DFT results

At the r2SCANh+SOC level, Hg2ZnSeTe2 (Imm2) (at 3 GPa) shows a calculated minimum direct band gap of 0.377 eV. According to HSEsol, NaCaCdAs (F-43m) (remark: doubtful: the k-points may have missed a band edge, or a crossing of bands) has a calculated minimum direct band gap of 0.242 eV. According to B3PW91, tetragonal AlHg2CuS4 (No. 82) has a calculated minimum direct band gap of 1.643 eV. At the DFT (LDA) level, orthorhombic Na2ZnCl4 (sodium tetrachlorozincate) (No. 65) shows a calculated minimum direct band gap of 4.492 eV. According to MVS, tetragonal GaZn2CuTe4 (No. 121) (+1.6% (100) biaxial strain, out-of-plane dimension fixed) has a calculated minimum direct band gap of 1.907 eV. At the DFT-PBEsol level, Zn6S5Se (Pmm2) shows a calculated minimum direct band gap of 1.767 eV. According to QSGW, rhombohedral SrTeO4 (strontium tellurate) (No. 166) has a calculated minimum direct band gap of 3.685 eV. According to DFT-HSE06, orthorhombic Ca2RbCl5 (No. 71) (P = 6 GPa) has a calculated minimum direct band gap of 6.031 eV. At the DFT-HSE06 level, monoclinic BaGeAs2O8 (No. 12) ((001) in-plane biaxial strain of +0.5%) shows a calculated minimum direct band gap of 5.205 eV, an E_strain of 0.420 meV per atom and a mean in-plane stress σ_∥ (positive = tensile) of 0.949 GPa. In the lab, unstrained BeTe (F-43m) shows a smallest direct gap of 4.1 eV (298 K). According to DFT-r2SCAN, BeTe (F-43m) (+1.12% shear strain between [110] and [001]) has a calculated minimum direct band gap of 3.923 eV. As measured, unstrained MoSe2 (2H, P63/mmc) has a smallest direct gap of 1.69 eV (single crystal, 77 K, A exciton series limit, E perpendicular to c, exciton absorption series). At the HSE06+D3(BJ) level, 3R-molybdenum(IV) selenide (-2.4% uniaxial deformation along [0001], cell otherwise fixed) shows a calculated minimum direct band gap of 1.904 eV. According to r2SCAN+D3(BJ)-ATM, hexagonal K3BO3 (No. 176) has a calculated minimum direct band gap of 1.841 eV. According to HSE06+D3(BJ), monoclinic Ga5InTe3Se3 (No. 8) (+2% uniaxial deformation along [010], cell otherwise fixed) has a calculated minimum direct band gap of 1.485 eV, an E_strain of 2.929 meV per atom and a uniaxial tensile stress (negative in compression) of 1.715 GPa. At the HLE17 level, GeSi3 (Cmcm) (-2.25% biaxial strain in the (001) plane, other dimensions held) shows a calculated minimum direct band gap of 1.252 eV. At the DFT-r2SCAN level, trigonal Zn6S5Te (No. 156) shows a calculated minimum direct band gap of 0.702 eV. According to mBJ, Ca5TeSe4 (Immm) (at 1 GPa) has a calculated minimum direct band gap of 2.588 eV. When unstrained ZnTe (cubic, F-43m) is measured, the band gap is 2.2 eV (298 K). According to DFT-r2SCAN, ZnTe (F-43m) (+0.75% biaxial strain in the (111) plane) has a calculated minimum direct band gap of 1.693 eV. At the DFT-HSE06 level, tetragonal AuLa2LiO2Se2 (No. 115) shows a calculated minimum direct band gap of 2.166 eV. According to DFT-PBEsol, LaYO3 (Imma) has a calculated minimum direct band gap of 3.769 eV. At the PBEsol+D3 level, tetragonal Cu2SrS2 (No. 139) shows a calculated minimum direct band gap of 1.014 eV. According to DFT-HSE06, monoclinic Al2GaB2N5 (No. 8) (+5.4% [001]/[010] shear strain) has a calculated minimum direct band gap of 4.305 eV, an E_strain of 14.55 meV per atom and a τ_shear of 9.891 GPa. Experiment gives Al2GaN3 (alloy, P63mc) a band gap of 4.87 eV (film, optical transmittance and reflectance). According to HSEsol, orthorhombic Al2GaN3 (No. 71) ((010) in-plane biaxial strain of -1.5%) has a calculated minimum direct band gap of 4.569 eV. According to DFT-r2SCAN, orthorhombic Be3HgS2Se2 (No. 25) has a calculated minimum direct band gap of 1.881 eV. Experimentally, unstrained SiC (cubic, F-43m) has a smallest direct gap of 6.0 eV (300 K). According to DFT-HSE06, 10H-carborundum (No. 156) (under uniaxial strain of -0.5% in the [0001] direction) has a calculated minimum direct band gap of 4.155 eV.